- In₂AlGa₃As₆ [C2, monoclinic]: DFT-PBEsol highest zone-center phonon frequency of the computed cell 340.0 cm^-1, ΔE_mix vs. I4̄m2 InGa₂As₃ and I4̄m2 InAl₂As₃ 1.49 meV atom⁻¹
- MnCoSb₄(110) surface [P2/m, monoclinic], 5.7 Å film: DFT-PBE net magnetic moment μ 0.14 μB/atom
- Ga2TeSe [R3m], sheet, 3 layers: r²SCAN+D3(BJ) (remark: doubtful) ionization potential (IP) 4.66 eV
- ZnSnAs2 [P3m1], (11-20) surface, 8.4 Å film: DFT-PBE ionization potential (IP) 4.94 eV
- Ga₃Al₂AsSb₄(010) surface [Cm, monoclinic], 4.3 Å film: DFT-PBEsol surface energy γ 0.50 J/m2
- Ti₃MoN₂ [Imm2, orthorhombic], Mo_Ti× center (site 3 of 3), under -3% of biaxial strain in the (001) plane ({001} on the underlying tetragonal axes), 30-atom cell: DFT-PBE N(E) within ~0.4 eV of EF 0.679 states/eV per atom
- Li2BaCaH6 [Fm-3m]: DFT-PBEsol hole effective mass mh* harmonically averaged over directions 0.288 m_0, Hill shear modulus 48.76 GPa, Hill-averaged Young's modulus 107.8 GPa, highest zone-center phonon frequency of the computed cell 1185 cm^-1, Voigt-Reuss-Hill Poisson ratio ν_VRH 0.106, longitudinal sound velocity vl (polycrystalline) 6.044 km/s
- D022 VAl3 [I4/mmm], (100) surface, 5.7 Å film: DFT-PBEsol (remark: doubtful: it includes the strain energy of another functional's geometry) surface energy γ 2.09 J/m2
- alpha-Na₂MoO₄, V_Mo× center, 28-atom cell: vdW-DF calculated largest eigenvalue gap in the neighborhood of the Fermi level 1.842 eV, calculated energy separation between the highest filled and lowest empty states 1.842 eV; vs measured: undoped Na2MoO4 (Fd-3m): optical gap 4.57 eV (absorption edge from [F(R)hv]^2 plot, UV-Vis diffuse reflectance)
- thortveitite-type Mg₂As₂O₇: HSE06@PBE calculated bandgap 4.93 eV
- LaCo₂Ge₂(101) surface [I4/mmm, tetragonal], 11.4 Å film: DFT (r2SCAN) vacuum work function 4.51 eV
- ordered Ge₀.₅Si₀.₅O₂(010) surface [Cmmm, orthorhombic], 6.2 Å film: SevenNet-0 (machine-learned potential) surface energy γ 0.72 J/m2
- Li₂TaNbO₆(112̄0) surface [R3̄, rhombohedral], 10.3 Å film: HSE06@PBE calculated bandgap 5.06 eV
- ScZnInO4 [R3m], Ga substituting for Zn, 1 in 4: DFT (r2SCAN) (remark: doubtful) cell spin magnetic moment 0.124 Bohr magnetons, largest atomic spin magnetic moment 0.025 Bohr magnetons
- HfZrGe2O8 [Cm]: MACE-MPA-0 (machine-learned potential) heat of formation -2.64 eV atom⁻¹
- MnTe₂ [Pa3̄, cubic]: DFT-PBEsol N(E) within ~0.4 eV of EF 0.867 states/eV per atom, spin polarization P close to the Fermi level -81.39 %, largest atomic spin magnetic moment 1.188 Bohr magnetons; vs measured: ordered moment 4.28 μB (for Mn, at 4 K)
- ordered Sn₀.₅Ge₀.₅O₂ [Cmmm, orthorhombic]: SevenNet-l3i5+D3(BJ) (machine-learned potential) Hill shear modulus 102.7 GPa, Hill-averaged Young's modulus 263.4 GPa
- InAlAsSb [R3m], (11-20) surface, 8.7 Å film: HSEsol calculated bandgap 1.50 eV
- SnSeTe, As_Se center in a sheet, 25% As: DFT (r2SCAN) (remark: doubtful) vacuum work function 5.06 eV
- Mg3ZnO4 [R-3m], (11-20) surface, 7.5 Å film: DFT-PBEsol ionization potential (IP) 4.66 eV
- hexagonal diamond (C), (0001) facet, 14.6 Å film, hydrogen-capped: LAK electron affinity 0.50 eV
- Fe₂CoNi₂(110) surface [I4/mmm, tetragonal], 5.2 Å film: DFT-PBEsol surface energy γ 2.79 J/m2
- ordered Mg₀.₅Zn₀.₅Se(101̄0) surface [P6₃mc, hexagonal], 10.8 Å film: hybrid DFT (HSE06) calculated bandgap 2.70 eV
- TiTaSi₄(010) surface [P2₁/m, monoclinic], 3.6 Å film: rSCAN vacuum work function 4.53 eV